Calculated properties

We ran GGA-PBEsol on Al4Ni2TaTi (No. 25) (uniaxial ε_[001] = -3%, ε⊥ = 0) and found that its calculated energy band gap is 0.0 eV.

We ran r²SCAN-L on Sn3HgPb2Se6 (No. 12) (uniaxial ε_[010] = -3%, ε⊥ = 0) (remark: doubtful: the gap is so narrow that the bands may be crossed or inverted) and found that its calculated energy band gap is 0.1 eV.

We ran MGGAC on Ag2GeS3 (No. 44) and found that its calculated energy band gap is 0.6 eV. In the lab, Ag2GeS3 (Cmc21) shows a band gap of 1.98 eV (optical absorption edge).

We ran HSE06 on AgSrBa2 (No. 99) and found that its calculated energy band gap is 0.0 eV.

We ran PBEsol+DMFT on CoPt7Ge2 (Cm) and found that its calculated energy band gap is 0.0 eV.

When LuBaO2Cl (No. 99) (at the lattice parameters of BaLaO2Cl) is calculated with r²SCAN+rVV10, the calculated energy band gap is 3.5 eV.

When B1 PbSe (-1.2% strain applied along the [111] axis) is calculated with LDA, the calculated energy band gap is 0.0 eV. Experimentally, unstrained PbSe (Fm-3m) has a band gap of 0.26 eV (295 K, optical absorption edge).

We ran r²SCAN+rVV10 on Al2Lu3Y3O2 (No. 69) and found that its calculated energy band gap is 0.0 eV.

When SiGe (Pmma) is calculated with N12-SX, the calculated energy band gap is 1.1 eV. In experiments on Si0.5Ge0.5 (alloy, amorphous), the optical gap is 1.45 eV (film, hydrogenated a-Si,Ge:H, about 50 at.% Ge, glow discharge, Tauc plot).

We ran HSEsol on CdI2-type HfSe2 and found that its calculated energy band gap is 1.1 eV. Experiment gives it a band gap of 1.13 eV (n-type).

When A15 Cr3Si is calculated with optB88-vdW, the calculated energy band gap is 0.0 eV. Experiment gives it a band gap of 0 eV (A15, metallic, no gap).

When half-Heusler NiMgSb is calculated with HSE06, the calculated energy band gap is 0.0 eV.

When Ti2S (No. 194) is calculated with r²SCAN+SOC, the calculated energy band gap is 0.0 eV. As measured, Ti2S (Pnnm) has a band gap of 0 eV (metallic, no gap).

We ran WC on Sr3CaLi2 (P4/mmm) and found that its calculated energy band gap is 0.0 eV.

We ran HSE06 on MgMnSr2O2Se2 (No. 8) and found that its calculated energy band gap is 3.2 eV.

We ran HSE06 on CaSn2As (P4/mmm) and found that its calculated energy band gap is 0.0 eV.